First-principles data

Calculations on W₂Mo (No. 164) (biaxial ε∥ = +0.75%, (0001) plane) with AM05 yield a computed band gap of 0.00 eV. Calculations on TiO₂ (No. 227) (biaxial ε∥ = +2.25%, (001) plane) with PET-OMAD-S (machine-learned potential) yield a strain energy of 4.553 meV/atom and a mean in-plane stress (negative in compression) of 1.357 GPa. With rSCAN, we obtain for a sheet of ordered Sn₀.₅Ge₀.₅SSe (remark: doubtful: it includes the strain energy of another functional's geometry) a formation energy per atom of -0.29 eV atom⁻¹. Calculations on face-centered cubic Pt with MEAM (force field) yield a longitudinal acoustic velocity (polycrystalline average) of 4.185 km/s, a transverse elastic wave velocity in the polycrystal of 1.753 km/s and a Debye temperature derived from elastic moduli of 239.2 K. In experiments on it, the longitudinal speed of sound is 3.96 km/s (polycrystal, 293 K), the transverse speed of sound is 1730 m/s (293 K) and the Debye temperature is 230 K (fcc). Calculations on ordered Mo₀.₅W₀.₅Se₂ (No. 187) with PBE+D3(BJ) yield a mean atomic volume of 19.8 Å^3/atom. With DFT (PBEsol), we obtain for HfNbN₂ (No. 187) (under 10 GPa pressure) (remark: without LO-TO splitting) an ω_max(Γ) of 686 cm^-1. With MACE-MPA-0 (machine-learned potential), we obtain for PdAuSn8 (C222) (-0.75% biaxial strain in the (001) plane) a strain energy of 0.719 meV/atom and a mean in-plane stress (negative in compression) of -0.608 GPa. With vdW-DF-C09, we obtain for Pb₃SeO₆ (No. 63) an effective mass of electrons of 0.61 m₀. Calculations on Ba3ZrHf2O9 (P4/mmm) with WC yield a computed smallest direct gap of 3.441 eV. With DFT (PBEsol), we obtain for Hf₂Cd (No. 139) a formation energy per atom of -0.12 eV atom⁻¹. Calculations on LiFePO4 (Pnma) (+0.8% biaxial strain in the (100) plane) with DFT (PBE) (remark: not the ground state) yield a longest Fe bond length in the first coordination shell of 2.281 Å and a strain perpendicular to the (100) plane of -0.725 %. Calculations on Ca₂N (No. 166) with rSCAN (remark: doubtful: it includes the strain energy of another functional's geometry) yield a formation energy per atom of -0.91 eV atom⁻¹. Calculations on Fe₆AgNi (No. 187) with vdW-DF-C09 yield a computed band gap of 0.00 eV. Calculations on HgBi₂TiO₆ (No. 99) with DFT (LDA) yield a hole conductivity effective mass (directional harmonic mean) of 1.014 m₀. Calculations on B1 GaN with DFT (PBE) yield a ν_VRH of 0.228, a longitudinal acoustic velocity (polycrystalline average) of 7.475 km/s, a transverse elastic wave velocity in the polycrystal of 4.436 km/s and a Debye temperature derived from elastic moduli of 685.3 K. In experiments on GaN (P63mc), the Poisson's ratio is 0.183 (298 K), the longitudinal speed of sound is 7.8 km/s (from the single-crystal elastic constants), the transverse speed of sound is 4.444 km/s (single crystal, average of measured single-crystal elastic constants) and the Debye temperature is 592 K (calorimetric, T→0 limit from published cryogenic heat capacities). Calculations on ordered Mg₀.₅Zn₀.₅GeO₃ (No. 146) (cell parameters taken from MgZnSn₂O₆) with PW91 yield a computed band gap of 1.83 eV.